{"compound": "4H-ZnSe", "method": "HSE06@PBE", "computed energy band gap [eV]": 2.41, "experiment": "ZnSe (phase not stated): band gap 2.8 eV (77 K)"}
{"compound": "WMoZr2N4", "space_group": "P-6m2, No. 187", "system": "3 + 3 superlattice", "method": "DFT-PBEsol", "computed energy band gap [eV]": 0.00}
{"compound": "Cd2PCl", "system": "sheet, two layers, parallel, Cd over Cd", "method": "DFT-HSE06", "computed energy band gap [eV]": 0.25}
{"compound": "Fe2CoRhN", "space_group": "P4/mmm", "system": "2 + 2 superlattice", "method": "DFT-PBE", "computed energy band gap [eV]": 0.00}
{"compound": "GeC", "system": "freestanding sheet, two layers, turned 180°, C over Ge", "method": "DFT-PBE", "computed energy band gap [eV]": 1.91}
{"compound": "B2AsSb", "space_group": "R3m, No. 160", "method": "DFT-HSE06", "computed energy band gap [eV]": 1.29}
{"compound": "InTe", "system": "freestanding sheet, two layers, parallel, Te over Te", "method": "HSE03", "computed energy band gap [eV]": 1.70}
{"compound": "WSTe", "system": "freestanding sheet, two layers, turned 180°, S over Te", "method": "DFT-HSE06", "computed energy band gap [eV]": 0.55}
{"compound": "CdCl2", "system": "sheet, two layers, turned 180°, Cl over Cl", "method": "r²SCAN+rVV10", "computed energy band gap [eV]": 4.43}
{"compound": "MoTiNb2N4", "space_group": "P-3m1, No. 164", "system": "1 + 1 superlattice", "method": "DFT-PBE", "computed energy band gap [eV]": 0.00}
{"compound": "cubic Laves phase Zn2Hf", "method": "DFT-PBEsol", "computed energy band gap [eV]": 0.00, "experiment": "band gap 0 eV (cubic Laves, MgCu2 type, a metal, no gap)"}
{"compound": "AlGaSe3", "space_group": "Cc, No. 9", "method": "DFT (LDA)", "computed energy band gap [eV]": 1.07}
{"compound": "hexagonal Y2O3", "space_group": "P-3m1, No. 164", "method": "HSE06@PBE", "computed energy band gap [eV]": 5.96, "experiment": "Y2O3 (Ia-3): band gap 5.6 eV (approximate)"}
{"compound": "HgGeSe2", "system": "freestanding sheet, two layers, turned 180°, Se over Se", "method": "DFT-HSE06", "remark": "doubtful: the smearing may have much effect on the result", "computed energy band gap [eV]": 0.16}
{"compound": "GaS", "system": "freestanding sheet, two layers, parallel, S over Ga", "method": "PBE+D3(BJ)", "computed energy band gap [eV]": 2.08}
{"compound": "MoSTe", "system": "sheet, two layers, parallel, S over Te", "method": "optB88-vdW", "computed energy band gap [eV]": 0.00}
{"compound": "Cr4CN3", "space_group": "Cmmm, No. 65", "method": "DFT (LDA)", "remark": "not the ground state", "computed energy band gap [eV]": 0.00}
{"compound": "TaS2", "system": "freestanding sheet", "method": "r²SCAN+rVV10", "computed energy band gap [eV]": 0.00}
{"compound": "Cu2PtNiCo4", "space_group": "P2/m, No. 10", "system": "1 + 1 superlattice", "method": "DFT-PBEsol", "computed energy band gap [eV]": 0.00}
{"compound": "MoTiSSe2Te", "space_group": "Pm, No. 6", "system": "1 + 1 superlattice", "method": "r²SCAN+D3(BJ)", "computed energy band gap [eV]": 0.00}
{"compound": "MoTa2", "space_group": "Fmmm, No. 69", "method": "RPBE", "computed energy band gap [eV]": 0.00}
{"compound": "GeBi2SeTe3", "system": "freestanding sheet", "method": "rev-vdW-DF2", "remark": "doubtful: the gap is so narrow that the bands may be crossed or inverted", "computed energy band gap [eV]": 0.14}
{"compound": "HfSe2", "system": "sheet, two layers, turned 180°, Se over Se", "method": "DFT (LDA)", "computed energy band gap [eV]": 0.18}
{"compound": "cubic perovskite CdCsCl3", "method": "TPSS", "computed energy band gap [eV]": 2.08, "experiment": "CdCsCl3 (P63/mmc): optical gap 4.75 eV (optical absorption)"}
{"compound": "BiSbSe2Te", "system": "freestanding sheet", "method": "HSEsol", "computed energy band gap [eV]": 1.30}
{"compound": "SnZnO2", "space_group": "P4/nmm, No. 129", "system": "2 + 2 superlattice", "method": "PBE+D3(BJ)", "computed energy band gap [eV]": 1.29}
{"compound": "TiSSe", "system": "freestanding sheet", "method": "vdW-DF-cx", "computed energy band gap [eV]": 0.00}
{"compound": "ScHfN2", "space_group": "P4/mmm, No. 123", "system": "3 + 3 superlattice", "method": "DFT-PBE", "computed energy band gap [eV]": 0.00}
{"compound": "GeSi2C3", "space_group": "P63mc, No. 186", "method": "DFT-PBEsol", "computed energy band gap [eV]": 1.79}
{"compound": "Bi2ScAlO6", "space_group": "R3m", "system": "1 + 1 superlattice", "method": "DFT-HSE06", "computed energy band gap [eV]": 3.94}
{"compound": "SnCsClIBr", "space_group": "P4/mmm, No. 123", "system": "2 + 2 superlattice", "method": "WC", "computed energy band gap [eV]": 0.18}
{"compound": "ZnCdSeTe", "space_group": "P3m1", "system": "1 + 1 superlattice", "method": "PBE+D3(BJ)", "computed energy band gap [eV]": 0.77}